DFT results

Q: What does LDA give for orthorhombic FeNi5 [#65]?
A: The calculated band gap is 0.00 eV.

Task: estimate the r²SCAN+D3(BJ) result for triclinic C6H12Cl2HgN4Te3 [#2].
Answer: formation energy -0.11 eV per atom

Q: What does DD-RSH-CAM give for InPS3Se [P1]?
A: The calculated smallest direct gap is 3.842 eV.

Q: What does r2SCAN give for cubic CrAu3 [#221] (+2% (001) biaxial strain) (remark: doubtful)?
A: The energy relative to the unstrained cell is 4.134 meV/atom.

Q: What does SevenNet-l3i5 (machine-learned potential) give for tetragonal YCu2As2Te2O4 [#139] (remark: doubtful: it includes the strain energy of another functional's geometry)?
A: The formation energy is -1.20 eV per atom.

Task: estimate the PET-OMAD-S (machine-learned potential) result for Ru3Ir [P3m1] (-1.2% biaxial strain in the (0001) plane).
Answer: volume 13.3 Å³ per atom

Q: What does PBEsol+U give for orthorhombic Rb2FeO4 [#63] (spin polarisation off) (remark: doubtful: it includes the strain energy of another functional's geometry)?
A: The energy relative to the ferromagnetic start is 926.2 meV per Fe atom.

Q: What does PET-OMat-S (machine-learned potential) give for tetragonal Lu4CuIn3 [#123]?
A: The bulk modulus is 62 GPa.

Task: estimate the PBEsol result for cubic TaPt [#221] (remark: without LO-TO splitting).
Answer: highest zone-center phonon 35 cm⁻¹

Q: What does PBEsol give for tetragonal Li3PO4 [#121]?
A: The bulk modulus is 78 GPa.

Task: estimate the PBEsol result for L10 NiFe [P4/mmm] (+2.25% uniaxial strain along [110]).
Answer: magnetic moment 1.59 μB per atom
In the lab, unstrained Fe0.5Ni0.5 (alloy, Fm-3m) shows a saturation moment per atom of 1.69 μB (experimental value quoted from Swartzendruber et al.).

Task: estimate the GFN1-xTB (tight binding) result for orthorhombic GeSi5 [#21] (+1.5% (001) biaxial strain) (remark: doubtful).
Answer: electron effective mass 0.34 electron masses

Q: What does EAM (force field) give for Co3Cu2Ni [C2/m]?
A: The lowest optical phonon at the zone centre (negative if imaginary) is 126.8 cm⁻¹.

Task: estimate the PBEsol result for tetragonal Hf4O5 [#87].
Answer: calculated band gap 0.00 eV

Task: estimate the PBEsol result for tetragonal BaMn2Ge2 [#139].
Answer: lattice constant a 4.028 Å, lattice constant c 12.44 Å, density 6.458 g/cm³, mean distance to the nearest neighbour 2.592 Å, shortest distance from Ge to its first shell of neighbours 2.395 Å and longest distance from Ge to its first shell of neighbours 2.395 Å
As measured, it has a = 4.47, c = 10.99 Å.

Q: What does HSE06+D3(BJ) give for rhombohedral OsAs6O12 [#148]?
A: The calculated band gap is 0.00 eV.